Formula, Symmetry, System, experiment, Method, Remark, Result
Sc5Zr3N8, R-3m, -, -, r²SCAN, -, ρ_calc 5.45 g/cm^3; decomposition energy ΔEd (compound minus competing phases) 3 meV atom⁻¹; cohesive energy (E_coh) 6.85 eV/atom; electronic DOS g(EF) 0.21 per eV per atom
δ-strontium metasilicate, -, -, SrSiO3 (hexagonal SrSiO3): density = 3.65 g/cm³ (single crystal), derived from the RPA on the volume (on r2SCAN's orbitals), -, theoretical density from the RPA equilibrium volume 3.86 g/cm^3
Nd2(CN2)3, C2/m, -, -, r²SCAN, 4f levels left out, calculated Eg 2.8 eV
CrMnSb2, P-3m1, -, -, r²SCAN, -, net spin moment 1.8 μB/atom
Ruddlesden-Popper barium orthostannate, I4/mmm, -, -, AFQMC on cohesion (with the RPA's size correction), -, auxiliary-field QMC cohesive energy E_coh 5.23 eV/atom; ratio of the correlation contribution to the total cohesive energy 40.3 %
Ca2Ga7Ge, P4mm, -, -, r²SCAN, -, ρ_calc 5.27 g/cm^3; cohesive energy (E_coh) 3.17 eV/atom; electronic DOS g(EF) 0.217 per eV per atom
Sc3Au4Zn2, Amm2, -, -, r²SCAN, -, ΔEf -0.7 eV/atom
Li2MgZnN2, R3m, -, -, r²SCAN, -, ΔEf -0.6 eV/atom
NaLi2BP2O8, P-1, -, -, r2SCAN+rVV10, -, net spin moment 0.0 μB/atom
Rb2Lu4Cu4S9, C2/m, -, -, r2SCANh, -, net spin moment 0.0 μB/atom
K3BrCl2, P-3m1, -, -, r²SCAN, -, elastic shear modulus 10 GPa; Young's modulus of elasticity 25 GPa
Cs2CoSe2, Ibam, (100) surface, -, r²SCAN, -, surface formation energy 0.2 J m⁻²
ZnAl2GeN4, I-42m, -, -, r²SCAN, -, ρ_calc 4.73 g/cm^3; decomposition energy ΔEd (compound minus competing phases) 9 meV atom⁻¹; cohesive energy (E_coh) 4.93 eV/atom
BiFeO, C2/m, (101) surface, -, r²SCAN, perhaps lowered by a distortion, surface formation energy 0.4 J m⁻²
Fe13Pt3, Amm2, -, -, r²SCAN, -, max. atomic moment 3.03 μ_B; saturation magnetisation μ_0M_s 2.21 T; absolute spin polarisation at the Fermi level 50 %; magnetic energy difference ΔE = E_other − EFM (lowest-energy other order) 87 meV per magnetic atom
NdCrO3, Pnma, -, "ordered moment = 2.55 μB (for Cr, 4.2 K)", r2SCAN+U, 4f moments left out, max. atomic moment 2.38 μ_B; saturation magnetisation μ_0M_s 0.00 T; magnetic energy difference ΔE = E_other − EFM (lowest-energy other order) -46 meV per magnetic atom
LiFeAlH6, P63, -, -, HSE, -, calculated Eg 3.5 eV
NaCl-type cesium hydride, -, -, volume = 32.40 Å³/atom (diffraction), r²SCAN, -, V/N 32 A^3/atom
CuP4S3Br, P-1, -, -, "a photovoltaic cell's simulation (drift-diffusion, with HSE06's gap and AMSET on r2SCAN's bands)", -, monochromatic cell efficiency η at 405 nm 0.00 %
MnIn3, P42/mnm, "double counting: fixed, kelvin: 600", -, r2SCAN+DMFT at 600 K with a fixed double counting, -, "percentage of magnetic-ion-derived states at the poorer edge of the DMFT gap Eg, reported as 0 if Eg is zero or set by a wide band 0.00 %"
Ba3CoO5, I4/mcm, -, -, r2SCAN+U, -, ΔEf -2.4 eV/atom
MoCoSi, Pnma, -, -, r²SCAN, -, elastic shear modulus 120 GPa; Young's modulus of elasticity 310 GPa
Cu3SiO4, P4/n, -, -, r2SCANh, -, calculated Eg 1.3 eV
WMo3, Fm-3m, -, -, r²SCAN, -, elastic shear modulus 136 GPa; Young's modulus of elasticity 352 GPa